DFT results

- AlBNP [#12], at 10 GPa: rev-vdW-DF2 theoretical minimum vertical band gap 1.530 eV
- InAl3BP5 [Cm]: SCAN theoretical minimum vertical band gap 1.350 eV
- HgAg2SiSTe3 [#8]: hybrid DFT (HSE06) theoretical minimum vertical band gap 1.121 eV, hole effective mass m_h* harmonically averaged over directions 0.257 m_e
- BaCdTiSe4 [P21/m], -1% biaxial strain in the (100) plane: hybrid DFT (HSE06) theoretical minimum vertical band gap 2.521 eV
- As4Se2S3 [C2/c], -2.4% uniaxial strain along [100]: HSE06+D3(BJ) theoretical minimum vertical band gap 1.474 eV, median optical transition energy 4.628 eV
- AlInPAs [#156]: MGGAC theoretical minimum vertical band gap 2.171 eV
- HfSe3 [P21/m]: HSE06+D3 theoretical minimum vertical band gap 1.373 eV
- β-V2O5 [P21/m], +2% biaxial strain in the (001) plane: r²SCAN+D3(BJ) theoretical minimum vertical band gap 2.017 eV; vs experimental value: unstrained V2O5 (Pmmn): smallest direct gap = 2.3 eV (powder, diffuse reflectance)